At the HSE06+D3(BJ) level, HfSn2S4Se2 (space group Cm) (-1.2% biaxial strain in the (001) plane) shows a calculated minimum direct band gap of 1.624 eV, a strain-induced change in total energy of 3.307 meV/atom and an average of the two in-plane principal stresses (tension taken as positive) of -1.973 GPa.

According to HSE, MgCdSSe (space group P63mc) has a wavenumber of the lowest-lying optical phonon at the Brillouin zone centre (negative if imaginary) of 31.57 1/cm.

According to r²SCAN, YScPdCu (space group F-43m) has a volume of 19.4 Å³ per atom.

At the HSE06+D3(BJ) level, rhombohedral Sb2Te3 (space group R-3m) (+2.4% shear strain between [1-100] and [11-20]) shows a strain-induced change in total energy of 2.522 meV/atom and a σ_shear of 1.015 GPa.

According to PET-OMAD-S (machine-learned potential), YAl (space group Pm-3m) has a volume of 22.6 Å³ per atom.

At the SCAN level, Si4As7N (space group R3) shows a density of electronic states g(E) within roughly 0.4 eV on either side of the Fermi level of 0.164 states/eV per atom.

At the MACE-MPA-0 (machine-learned potential) level, ZrPt6Si4 (space group P-6m2) (on the lattice of ZrNi6Si4) shows a wavenumber of the lowest-lying optical phonon at the Brillouin zone centre (negative if imaginary) of 62.43 1/cm.

At the HSE level, CuGaI4 (space group I-4) (at 0.5 GPa) shows a volume of 37.6 Å³ per atom. In the lab, CuGaI4 (I-4) at ambient pressure shows a volume of 35.91 Å³/atom (diffraction).

At the r²SCAN level, Pd5In (space group P-62m) (on the lattice of Ag5In) (remark: doubtful) shows a bulk resistivity at room temperature of 17.1 μΩ-cm.

At the optB86b-vdW level, Mo6RuCo (space group Pm-3) shows a density of electronic states g(E) within roughly 0.2 eV on either side of the Fermi level of 1.307 states/eV per atom, a spin polarization around the Fermi energy of -1.03 % and a maximum site-projected spin moment of 0.773 Bohr magnetons.

At the r²SCAN level, CsRbAgSb (space group Ama2) (+3% biaxial strain in the (001) plane, other dimensions held) shows a mean NN distance of 3.260 Å, a min. Ag–1NN distance of 2.718 Å and a first-shell Ag bond distance (max.) of 2.718 Å.

At the WC level, Zn6SeTe5 (space group Pmm2) shows a calculated band gap Eg of 0.93 eV.

At the MEAM (force field) level, MoPt2 (space group Immm) (-1% uniaxial strain along [010]) shows a strain-induced change in total energy of 0.883 meV/atom and a uniaxial stress σ (positive in tension) of -1.885 GPa.

At the r²SCAN+rVV10 level, ZrMoZn6 (space group P4/mmm) shows a volume of 15.2 Å³ per atom.

According to OFR2, Mg2Pd3Sb (space group P-3m1) (+2.4% biaxial strain in the (0001) plane, other dimensions held) has a density of electronic states g(E) within roughly 0.2 eV on either side of the Fermi level of 0.353 states/eV per atom and an average of the two in-plane principal stresses (tension taken as positive) of 5.682 GPa.

At the r²SCAN level, delafossite ScCuO2 (space group R-3m) (-3.6% uniaxial strain along [0001]) shows an average transverse strain of 1.416 %.

According to LDA, ordered Si0.5Ge0.5O2 (space group I4_1/a) (remark: doubtful: it relaxed to a cell whose proportions differ from the given one's by over 8%) has a calculated band gap Eg of 3.07 eV.

According to HSE, ordered Cd0.5Hg0.5Te (space group Pmc2_1) has a volume of 35.4 Å³ per atom.

According to LDA, antifluorite dimagnesium carbide (remark: doubtful: the pseudopotential, basis or grid may have caused an error) has a formation energy of 0.61 eV/atom.

According to OFR2, ZrNb3 (space group Fm-3m) has a calculated band gap Eg of 0.00 eV. Experimentally, Zr0.25Nb0.75 (alloy) has a band gap of 0 eV (metallic, no gap).

According to SevenNet-l3i5 (machine-learned potential), Cs3Na3H4F2 (space group Amm2) has a highest Gamma-point phonon wavenumber of the calculated cell of 787.0 1/cm.

At the GGA-PBEsol level, CdZn2S2Se (space group R3m) shows a formation energy of -0.68 eV/atom.

According to GGA-PBEsol, MoNi2 (space group P6/mmm) has a Debye temperature ΘD from the average sound velocity of 475.5 K.

According to GGA-PBEsol, W2GaC (space group R3m) (+2.4% biaxial strain in the (0001) plane) has a volume of 13.2 Å³ per atom.

At the r²SCAN level, Pb8S3SeTe4 (space group R-3m) shows an a-axis length of 8.881 Å, a c-axis length of 21.72 Å, a density ρ of 7.869 g cm⁻³ and a mean NN distance of 3.086 Å.

At the r²SCAN level, ordered AlP0.75As0.25 (space group R-3m) shows a volume of 16.6 Å³ per atom.

At the LDA level, nickel(II) oxide (space group R-3m) (-2.25% uniaxial strain along [11-20]) shows a magnetization M of 0.00 μB per atom.

According to GGA-PBEsol, Pd2Al (space group I4/mmm) has a bulk resistivity at room temperature of 5.2 μΩ-cm.

According to r²SCAN, ZrMnCoGe (space group F-43m) has a volume of 13.5 Å³ per atom.

At the r²SCAN level, BaSrMgAs2 (space group Cmc2_1) (at 1.5 GPa) shows a volume of 29.5 Å³ per atom.

According to HSE, Sr2CdSi (space group Amm2) has a volume of 32.2 Å³ per atom.

According to r²SCAN, PtNi2Ga (space group P4/mmm) has a density ρ of 12.70 g cm⁻³, a mean NN distance of 2.589 Å, an a-axis length of 3.661 Å, a c-axis length of 3.728 Å and an average distance from the Pt site to its 12 nearest neighbors of 2.605 Å.